Q: What does HSE06 give for rocksalt MgS?
A: The calculated band gap is 3.81 eV.

Q: What does r2SCAN give for WRu3Si2 (P4/mmm)?
A: The calculated band gap is 0.00 eV.

Task: estimate the PBEsol result for WPt2(010) (Immm) (thickness t = 3.9 Å).
Answer: calculated band gap 0.00 eV

Task: estimate the HSE06 result for Ga4Bi3Sb (P-43m).
Answer: calculated band gap 0.00 eV

Task: estimate the HSE06 result for BaTiS3 (P4mm).
Answer: calculated band gap 0.41 eV
As measured, BaTiS3 (quasi-1D hexagonal, P63cm) has a band gap of 0.35 eV (polarised infrared transmission).

Q: What does PBEsol give for Li2CdSiTe3Se (Cm)?
A: The calculated band gap is 1.15 eV.

Q: What does HSE06 give for Hf2TlC MAX phase?
A: The calculated band gap is 0.00 eV.

Q: What does HSE06 give for ZrMoO4(110) (I4_1/amd) (thickness t = 3.5 Å)?
A: The calculated band gap is 1.97 eV.

Task: estimate the PBEsol result for a film, in (10-10) orientation, of Y3Ni2CuAl3 (ca. 12 Å thick, in the ordered crystal's own setting, outermost Y sites occupied by Er).
Answer: calculated band gap 0.00 eV

Task: estimate the HSE06 result for the (100) surface of HfRh2Al5 (I4/mmm) (8.1 Å film).
Answer: calculated band gap 0.00 eV

Q: What does HISS give for a film, in (001) orientation, of SrPtIn (ca. 14 Å thick, in the ordered crystal's own setting, outermost Pt sites occupied by Cu)?
A: The calculated band gap is 0.00 eV.

Q: What does rev-vdW-DF2 give for a two-dimensional crystal of HfPtS4 (C2/m) (2-layer stack)?
A: The calculated band gap is 1.03 eV.

Task: estimate the r²SCAN+D3(BJ) result for YScSi (I4/mmm).
Answer: calculated band gap 0.00 eV

Q: What does HSE12 give for the (111) surface of L12 ZrPt3 (Pm-3m) (6.9 Å film)?
A: The calculated band gap is 0.00 eV.

Task: estimate the HSE12 result for a two-dimensional crystal of GeBi2Se4 (R-3m) (1L).
Answer: calculated band gap 1.45 eV

Q: What does HSE06 give for Cs2CuAuBr6(100) (I4/mmm) (thickness t = 11.3 Å)?
A: The calculated band gap is 1.53 eV.

Task: estimate the HISS result for KTcO3(001) (P2_1/m) (thickness t = 13.0 Å).
Answer: calculated band gap 3.53 eV

Task: estimate the RS-DDH+SOC result for ScSbS3 (P2_1/m).
Answer: calculated band gap 1.38 eV

Task: estimate the PBEsol result for Zr3GeO(110) (Cmcm) (thickness t = 10.1 Å).
Answer: calculated band gap 0.00 eV

Task: estimate the HSE06 result for the (11-20) surface of Y2Cu2GeSn (P3m1) (8.7 Å film).
Answer: calculated band gap 0.00 eV

Q: What does HSE06 give for FeNiZn2(110) (P4/mmm) (thickness t = 3.7 Å)?
A: The calculated band gap is 0.00 eV.

Q: What does HISS give for LiTiAlGa (Pmm2)?
A: The calculated band gap is 0.00 eV.

Task: estimate the HISS result for a film, in (10-11) orientation, of AlP3 (ca. 10 Å thick).
Answer: calculated band gap 1.44 eV

Task: estimate the HSE06 result for Pt3Ag5 (Cmmm).
Answer: calculated band gap 0.00 eV